Simulation summary

crystal; symmetry; case; functional; remark; maximum zone-center phonon frequency (no LO-TO splitting) [cm⁻¹]; measured
rock-salt InN; Fm-3m; +0.75% uniaxial strain along [001]; MACE-MPA-0 (machine-learned potential); without LO-TO splitting; 222; InN (F-43m): highest zone-centre phonon 457 cm⁻¹ (film, Raman scattering)
HfO6Pb2Ti; P4/mmm; -; MACE-MPA-0 (machine-learned potential); without LO-TO splitting; 718; -
AlMg; P4/mmm; -; r²SCAN; without LO-TO splitting; 291; -
CaMoO6Sr2; Fm-3m; constrained to the Ba2CaMoO6 lattice; PBEsol; without LO-TO splitting; 800; -
Cu3NiPt2; P-3m1; -; EAM (force field); without LO-TO splitting; 262; -
AlInPSb; R3m; +2% (0001) biaxial strain, out-of-plane dimension fixed; LDA; without LO-TO splitting; 405; -
CeMg; Pm-3m; +2.4% uniaxial strain along [001]; PET-OMat-S (machine-learned potential); without LO-TO splitting; 216; -
ReO3-type O3W; -; -; PBEsol; without LO-TO splitting; 581; -
AlIn2O6Sc; R3; -; PBEsol; without LO-TO splitting; 632; -
AuSSbSe; R3m; -; PBE+D3; without LO-TO splitting; 379; -
Ge3Se4Sn2Te; I4mm; -; PET-MAD-S 1.6 (machine-learned potential); without LO-TO splitting; 195; -
GeMg2O4; P-3m1; -; MACE-MPA-0 (machine-learned potential); without LO-TO splitting; 735; GeMg2O4 (Fd-3m): highest zone-centre phonon 777 cm⁻¹ (powder, Raman)
GaIn3O8Zn2; R-3m; -; MACE-MPA-0 (machine-learned potential); without LO-TO splitting; 579; -
Co6FeMn; P4/mmm; -; MACE-MPA-0 (machine-learned potential); without LO-TO splitting; 217; -
Al4PAs3; Cm; -; PET-MAD-S 1.6 (machine-learned potential); without LO-TO splitting; 407; -
Al3GaS6; R3; -; PBE; without LO-TO splitting; 385; -